Calculated properties

[PBEsol] RbNa2SbO4 [I-42m], +1% biaxial strain in the (001) plane (remark: without LO-TO splitting): highest zone-center phonon = 703 cm-1
[HSE06] cubic titanium trialuminide, shear strain of +1.5% between the [110] and [001] directions (remark: without LO-TO splitting): highest zone-center phonon = 358 cm-1
[r2SCAN] LaSO [I4/mmm] (remark: without LO-TO splitting): highest zone-center phonon = 501 cm-1 [expt.: LaSO (Cmce): highest zone-centre phonon = 498 cm⁻¹ (powder, Raman)]
[EAM (force field)] CoNiCu [P4mm] (remark: without LO-TO splitting): highest zone-center phonon = 309 cm-1
[HSE06] LiRh2Al [Fm-3m] (remark: without LO-TO splitting): highest zone-center phonon = 465 cm-1
[HSE06] tetrataenite (NiFe) (remark: doubtful: it relaxed to a cell whose proportions differ from the given one's by over 8%; without LO-TO splitting): highest zone-center phonon = 256 cm-1
[MACE-MPA-0 (machine-learned potential)] SrSnHgO2Br2 [Cm] (remark: without LO-TO splitting): highest zone-center phonon = 495 cm-1
[PBEsol] CdZnPbO4 [Imma] (remark: without LO-TO splitting): highest zone-center phonon = 536 cm-1
[vdW-DF3-opt1] Te (tellurium) [P3121], shear strain of +4.5% between the [0001] and [1-100] directions (remark: doubtful: it relaxed to a cell whose proportions differ from the given one's by over 8%; without LO-TO splitting): highest zone-center phonon = 129 cm-1 [expt.: unstrained Te (crystalline tellurium, P3121): highest zone-centre phonon = 142 cm⁻¹ (Raman scattering)]
[PET-OMat-S (machine-learned potential)] CsYSeTe [R3m] (remark: without LO-TO splitting): highest zone-center phonon = 182 cm-1
[r2SCAN] NaSc2BiO6 [R3], pressure: 8 GPa (remark: without LO-TO splitting): highest zone-center phonon = 692 cm-1
[vdW-DF2] HgNi [Pm-3m], -2.25% equibiaxial strain in (001), other strain components zero (remark: without LO-TO splitting): highest zone-center phonon = 148 cm-1